## orthorhombic beryllium silicon nitride (Pna2_1)
GGA-PBE results
shear modulus: 173 GPa
Young's modulus: 411 GPa

## wurtzite-stannite Cu2CdSiS4
r2SCAN+rVV10 results
volume: 19 Å³ per atom
experiment: volume 19.24 Å³/atom (diffraction)

## Na3VNF5 (P1)
r2SCAN+U results
volume: 13 Å³ per atom

## α-palladium chloride
r2SCAN+rVV10 results
density: 4.37 g/cm³
energy above competing phases: 36 meV/atom
cohesive energy: 3.01 eV/atom
experiment: density 4 g/cm³ (rhombic); PdCl2 (phase not stated): cohesive energy 2.83 eV per atom (heats of formation)

## Ge5B2O7Te6 (P1)
GGA-PBE results
density: 2.67 g/cm³
energy above competing phases: 58 meV/atom
cohesive energy: 4.41 eV/atom

## SrZnBr4 (I41/amd)
r2SCAN+rVV10 results
density: 3.92 g/cm³
energy above competing phases: 41 meV/atom
cohesive energy: 3.27 eV/atom

## BaMgH4 (Cmcm)
HSE results
volume: 13 Å³ per atom

## lithium vanadium bromide (LiVBr3) (R-3c)
GGA-PBE results
volume: 25 Å³ per atom